Formula	Space group	Case	Method	Calculated smallest direct gap [eV]	experimental value
SnO<sub>2</sub>	I4<sub>1</sub>/amd	with the lattice vectors of TiO<sub>2</sub>	HSE03	6.223	unstrained SnO2 (rutile, P42/mnm): band gap = 3.62 eV (298 K)
Hf2SnGeO8	Immm	+1.2% uniaxial strain along [100]	HSE06@PBE	3.769	-
β-HgS	F-43m	-	PBE0	0.554	HgS (F-43m): optical gap = 0.54 eV (film, absorption edge from transmission and reflection)
SnSi<sub>3</sub>C<sub>4</sub>	Amm2	-	DFT (PBE)	1.345	-
ZnMg<sub>5</sub>S<sub>6</sub>	C2/m	-2% strain applied along the [100] axis	GLLB-SC	3.688	-
Sn3N4	P31c	-	mBJ	1.486	Sn3N4 (γ, spinel, Fd-3m): band gap = 1.55 eV
Zn<sub>3</sub>MgO<sub>4</sub>	P3m1	+2% strain applied along the [0001] axis	WC	1.040	Mg0.25Zn0.75O (alloy, wurtzite, P63mc): band gap = 3.8 eV (film, 300 K, optical absorption)
InS	C2/m	-	GW (G0W0@PBE)	1.956	InS (orthorhombic, Pnnm): smallest direct gap = 2.58 eV (single crystal, 10 K, optical absorption)
InVO4	Cmmm	-	DFT (PBEsol)	0.565	-
Ga5Al3Se6S2	P3m1	-1% biaxial strain in the (0001) plane	HSE06@PBE	2.076	-
Ga2AlP2As	Imm2	-	PBEsol+D3(BJ)	1.685	-
Ge<sub>6</sub>SeTe<sub>5</sub>	Cm	(001)-plane biaxial strain: -2%	DFT (r2SCAN)	0.764	-
cuprite Cu<sub>2</sub>O	-	[001]–[110] shear strain: +4.5%	GLLB-SC	0.949	unstrained Cu2O (Pn-3m): band gap = 2.1 eV (298 K)
Si<sub>3</sub>Ge<sub>3</sub>N<sub>8</sub>	Cc	[001]–[010] shear strain: +5.4%	HSE06+D3(BJ)	5.083	-
ZnMg<sub>3</sub>S<sub>3</sub>Se	Pmm2	(001)-plane biaxial strain: -3%	WC	2.523	-
Ga<sub>4</sub>Sb<sub>3</sub>As	Amm2	external pressure of 1.5 GPa	HSEsol	0.180	GaAs0.25Sb0.75 (alloy, F-43m) at ambient pressure: band gap = 0.68 eV (polycrystal, 300 K, optical)
CaLiBr<sub>3</sub>	Pm-3m	-	GW (G0W0@LDA)	5.318	-
ZnCdMg<sub>4</sub>O<sub>6</sub>	P2/m	external pressure of 16 GPa	DFT (r2SCAN)	3.787	-
Al<sub>2</sub>PSb	R3m	+1% biaxial (0001) strain at constant perpendicular cell length	hybrid DFT (HSE06)	1.013	-
Ga6InAlN8	P-42m	-	DFT (LDA)	1.565	-
Sn<sub>2</sub>S<sub>3</sub>Te	C2	external pressure of 1 GPa	PBE+D3(BJ)	1.332	-
Zn<sub>2</sub>Pb<sub>4</sub>SeTe<sub>5</sub>	Pm	-0.5% strain applied along the [100] axis	PBE0@PBE	2.075	-
Mg2Cd2STe3	Pmm2	-	r²SCAN+D3(BJ)	1.625	-
SnS	Pnma	+1% strain applied along the [001] axis	GLLB-SC	1.396	unstrained SnS (orthorhombic, Pnma): smallest direct gap = 1.3 eV (approximate)
WMo3O12	Pm	+4.5% biaxial strain in the (001) plane, other dimensions held	HSE06@PBE	4.381	-
Mn<sub>2</sub>MgO<sub>4</sub>	Fddd	-	DFT (PBE)	1.133	-
HgZn3Te4	Amm2	-3% uniaxial strain along [010]	mBJ	1.409	-
TiHf<sub>2</sub>Se<sub>6</sub>	-	two-dimensional structure, uniaxial strain of +2% parallel to the shortest primitive vector	r²SCAN+rVV10	0.391	-
PtSSe	-	two-dimensional structure, strained +1% along both in-plane axes	DFT (PBE)	1.593	-
Ag3Cu5O4	C2	-	DFT (r2SCAN)	0.548	-
AlSc<sub>2</sub>Ga<sub>3</sub>PN<sub>5</sub>	P3	(11-20)-plane biaxial strain: +4.5%	hybrid DFT (HSE06)	3.066	-
GaInCu<sub>2</sub>O<sub>4</sub>	P2/m	-	GW (G0W0@PBEsol)	1.757	-